Nb2O5 (niobium pentoxide) (space group Cmmm), +2.4% strain along [100], no Poisson relaxation | WC | energy relative to the unstrained cell 8.343 meV/atom | uniaxial stress, positive in tension 7.853 GPa
AgCuPtSn intermetallic (space group F-43m) | MACE-MPA-0 (machine-learned potential) | elastic constant C11 102.8 GPa | elastic constant C12 119.9 GPa | elastic constant C44 32.28 GPa
Ti2WNiSi4 (titanium tungsten nickel silicide) (space group Pm), -2.4% (001) biaxial strain | PBEsol | density of states within about 0.2 eV of the Fermi level 0.406 states/eV per atom | energy relative to the unstrained cell 13.87 meV/atom | mean in-plane stress, positive in tension -7.004 GPa
Ga2AlP3 (space group P3m1), P3m1 order with 33% unlike pairs | HSE06@PBE | computed band gap 2.17 eV
AlAs (aluminum arsenide), +1.6% (110) biaxial strain | r²SCAN (remark: doubtful) | mean electron mass 0.32 electron masses [lab value: unstrained AlAs (F-43m): electron mass = 0.71 m_e (density-of-states, X minimum)]
ThAu intermetallic (space group Cmcm), -1.5% (001) biaxial strain | SevenNet-l3i5 (machine-learned potential) | volume 26.2 Å³ per atom
LiInW2O8 (lithium indium tungstate) (space group C2/c), +4.5% [100]/[010] shear strain | PBEsol | mean distance to the nearest neighbour 1.885 Å | shortest distance from W to its first shell of neighbours 1.788 Å | longest distance from W to its first shell of neighbours 2.221 Å
RbCuH2O2 (space group C2) | r²SCAN (remark: doubtful: it includes the strain energy of another functional's geometry) | energy of formation -1.02 eV per atom
TiPt2S2Se4, two-dimensional structure, -1% uniaxial strain along the shortest lattice vector | SevenNet-0+D3(BJ) (machine-learned potential) | energy relative to the unstrained cell 0.354 meV/atom | uniaxial stress, positive in tension -0.352 N/m
high quartz (silica), -0.5% axial strain in the [0001] direction | vdW-DF2 | lowest optical phonon at the zone centre (negative if imaginary) -72.26 cm⁻¹
CsRbCl2 (space group P-3m1), +2% biaxial strain in the (0001) plane | PBEsol | lattice constant a 4.716 Å | lattice constant c 8.069 Å | density 3.091 g/cm³ | mean distance to the nearest neighbour 3.358 Å | shortest distance from Rb to its first shell of neighbours 3.327 Å | longest distance from Rb to its first shell of neighbours 3.327 Å
Fe14CoNi (space group Cmmm), -1.5% biaxial strain in the (001) plane | PBE | lattice constant a 5.603 Å | lattice constant b 7.935 Å | lattice constant c 8.144 Å | density 8.250 g/cm³ | mean distance to the nearest neighbour 2.428 Å | shortest distance from Co to its first shell of neighbours 2.428 Å
Y2Re4SiGeC2 (space group Amm2), -1.2% (001) biaxial strain | MACE-MPA-0 (machine-learned potential) | volume 15.8 Å³ per atom
Ni3SO6 (space group R3), keeping the Ni3SeO6 lattice | PBEsol | lowest optical phonon at the zone centre (negative if imaginary) 112.6 cm⁻¹
Ba3Si6N4O9 (space group P3) | PBEsol (remark: doubtful) | hole mass (harmonic mean over directions) 4.980 m_e
monoclinic lithium metaborate, -2.25% strain along [001], no Poisson relaxation | PBEsol | computed smallest direct gap 5.636 eV [lab value: unstrained LiBO2 (P21/c): optical gap = 7.56 eV (vacuum-UV transmission cutoff)]
Sc2InGaO6 (scandium indium gallium oxide) (space group R3), -2.25% biaxial strain in (10-10), no Poisson relaxation | PBE | computed band gap 3.43 eV
BaSrCaMgSi2O8 (space group P3m1), +3% uniaxial strain along [0001] | PBE | energy relative to the unstrained cell 6.851 meV/atom | uniaxial stress, positive in tension 5.484 GPa
SrSnSe3 (strontium tin selenide) (space group P63/mmc) | MACE-MPA-0 (machine-learned potential) | volume 29.4 Å³ per atom
TiSi (titanium monosilicide) (space group Cmmm), +2.4% biaxial strain in (100), no Poisson relaxation | PBEsol (remark: without LO-TO splitting) | top optical phonon 329 cm⁻¹
cubic CsPbBr3 (space group Pm-3m) | PET-OMAD-S (machine-learned potential) | shear modulus (Hill average) 7.40 GPa | Young's modulus (Hill average) 19.76 GPa | elastic constant C11 50.43 GPa | elastic constant C12 4.90 GPa | elastic constant C44 2.65 GPa | Poisson's ratio (Hill average) 0.336 [lab value: C44 = 2.45 GPa (at 420 K, by inelastic neutron scattering, on a single crystal); CsPbBr3 (Pnma): Young's modulus = 15.8 GPa]
AlInGa2S6 (space group R3), +3% uniaxial strain along [11-20] | PBEsol0 | computed band gap 2.65 eV
Ta2CrN3 (space group P-62m) | MACE-MPA-0 (machine-learned potential) | energy of formation -0.76 eV per atom
Li2AgSn intermetallic (space group Fm-3m) | PBEsol (remark: without LO-TO splitting) | top optical phonon 356 cm⁻¹